Computed values

Formula, Space group, System, experiment, Theory, Remark, Result
aluminium phosphate (AlPO4), I-4, -, AlPO4 (phase not stated): optical gap = 8.1 eV, HSE06@PBE, -, theoretical band-gap energy 7.66 eV
In2NSb, P-4m2, -, -, DFT (LDA), -, lowest q = 0 optical phonon frequency ν_opt (minus sign if imaginary) 18.19 cm⁻¹
YCs3I3Br3, R3m, pressure: 1 GPa, -, DFT-PBE, -, cell volume per atom 49.5 Å³/atom
Re2SeTe3, P3m1, -, -, rev-vdW-DF2, doubtful, maximum local spin moment 0.520 μ_B
B2 rubidium iodide, -, (001)-plane biaxial strain: +1%, "RbI (Fm-3m): highest zone-centre phonon = 76 cm⁻¹ (film, far-infrared transmission)", PET-MAD-S 1.6+D3(BJ) (machine-learned potential), without LO-TO splitting, highest-frequency Γ mode without LO–TO splitting 67 cm⁻¹
silver aluminate (AgAlO2), Pna21, (010)-plane biaxial strain: -1.2%, -, DFT-PBEsol, -, E_strained − E_unstrained 1.712 meV atom⁻¹; mean in-plane stress σ∥ (positive = tensile) -1.655 GPa
TiSn2S6, -, "sheet, +1.5% biaxial strain in its plane", -, r²SCAN+rVV10, -, electron affinity χ 5.87 eV
InGaN2, P-4m2, -, "In0.5Ga0.5N (alloy, wurtzite, P63mc): band gap = 1.75 eV (film, 295 K, optical absorption)", PBE+D3(BJ), -, theoretical minimum direct band gap 0.273 eV
CsCl-type ScMg, -, in the unit cell of MgLu, -, DFT (LDA), -, nearest-neighbor distance averaged over all atoms 3.131 Å; avg. NN distance at the Sc site (8 neighbors) 3.131 Å
4H-silicon carbide, -, (0001)-plane biaxial strain: +1.5%, "unstrained SiC (4-layer polytype, P63mc): density = 3.21 g/cm³ (ceramic, sintered, mixed 4H/6H, powder with 0.6 wt% O); unstrained SiC (4H, P63mc): a = 3.08 Å (may contain about 1 at% Al, X-ray diffraction)", DFT-PBE, -, cell parameter a 3.140 Å; cell length c 10.10 Å; density 3.087 g cm⁻³; nearest-neighbor distance averaged over all atoms 1.905 Å; shortest bond length from Si to its first coordination sphere 1.901 Å; distance from silicon to the furthest atom in its first coordination sphere 1.918 Å
AlGaScY2N5, Cm, -, -, vdW-DF-C09, -, theoretical band-gap energy 0.85 eV
thorium monosilicide (ThSi), P63/mmc, uniaxially strained by +3% along [0001], "unstrained ThSi (FeB type, Pnma): density = 9.08 g/cm³ (x-ray)", DFT-PBEsol, -, cell parameter a 5.006 Å; cell length c 6.124 Å; density 6.499 g cm⁻³; nearest-neighbor distance averaged over all atoms 2.890 Å; shortest bond length from Th to its first coordination sphere 2.890 Å; distance from thorium to the furthest atom in its first coordination sphere 3.062 Å
Hg2FI, I4mm, -, -, HSE06@PBE, -, theoretical minimum direct band gap 3.544 eV
silicon-II, -, -, -, PBEsol+D3, -, electronic density of states near the Fermi level (within about 0.2 eV) 0.355 states/eV per atom; mean Fermi speed 12.57 10⁵ m/s
Zr3HfSi4Se4, I4mm, -, -, MACE-MPA-0 (machine-learned potential), doubtful: it relaxed to a cell whose proportions differ from the given one's by over 8%, Hill-averaged shear modulus GH 78.42 GPa; Young's modulus E in the Hill approximation 185.3 GPa; second-order elastic constant C11 268.8 GPa; second-order elastic constant C12 48.89 GPa; second-order elastic constant C13 54.43 GPa; second-order elastic constant C33 103.4 GPa
ZrHfSe4, P-4m2, -, -, DFT-PBE, without LO-TO splitting, highest-frequency Γ mode without LO–TO splitting 225 cm⁻¹
Ga2Nb3, P4/mbm, -, -, DFT-PBEsol, -, electronic density of states near the Fermi level (within about 0.2 eV) 0.413 states/eV per atom
Bi4SnTe7, P-3m1, (0001)-plane biaxial strain: +3.6%, -, GFN1-xTB (tight binding), -, E_strained − E_unstrained 12.29 meV atom⁻¹; mean in-plane stress σ∥ (positive = tensile) 1.889 GPa
ScB7N8, Cmm2, -, -, PBE+D3(BJ), -, directionally averaged hole effective mass (harmonic mean) 1.951 m₀
Sn2NiFe9, Cmmm, -, -, DFT-PBEsol, -, cell volume per atom 12.5 Å³/atom
Sr3Ni6P2Sb4, Immm, -, -, DFT-PBE, -, total magnetic moment per atom 0.00 μB per atom
α-PbF2, Pnma, +1.2% biaxial strain in the (001) plane, -, GLLB-SC, -, directionally averaged hole effective mass (harmonic mean) 1.786 m₀
manganese telluride (MnTe), Fm-3m, alternating spin-up and spin-down (111) planes, "MnTe (NiAs type, P63/mmc): band gap = 1.3 eV (bulk crystal)", PW91, -, theoretical band-gap energy 0.00 eV
MnBaSb2, I4/mmm, -, "ordered moment = 3.95 μB (for Mn, at 4 K, by neutron diffraction, on a single crystal)", RPBE, -, maximum local spin moment 4.027 μ_B
PZT 50/50 (Pb2ZrTiO6), Amm2, -, -, SevenNet-l3i5 (machine-learned potential), -, lowest q = 0 optical phonon frequency ν_opt (minus sign if imaginary) 18.46 cm⁻¹
BiNaO2, P4mm, -, -, SevenNet-l3i5 (machine-learned potential), doubtful: it relaxed to a cell whose proportions differ from the given one's by over 8%, second-order elastic constant C11 48.88 GPa; second-order elastic constant C12 108.7 GPa; second-order elastic constant C13 11.23 GPa; second-order elastic constant C33 14.60 GPa; second-order elastic constant C44 7.84 GPa
ZrHf3CN3, Pm, uniaxially strained by +1.6% along [100], -, DFT-PBEsol, -, cell volume per atom 11.8 Å³/atom
Mg3In2O5F2, I4/mmm, -, -, DFT (r2SCAN), -, theoretical minimum direct band gap 2.038 eV
BST50 (BaSrTi2O6), Pm, uniaxially strained by +0.75% along [010], -, DFT-PBEsol, "doubtful: the cells may differ in a second way, such as a distortion that only some of them made, so their differences needn't come from the stated change", electron effective mass 0.58 m₀
Co2AgCu2, R-3m, -, -, DFT (r2SCAN), -, cell volume per atom 12.5 Å³/atom
TaHfO4, P21/c, -, -, MACE-MPA-0 (machine-learned potential), without LO-TO splitting, highest-frequency Γ mode without LO–TO splitting 601 cm⁻¹
SnGeSTe, R3m, -, -, HSE06@PBE, -, theoretical minimum direct band gap 0.563 eV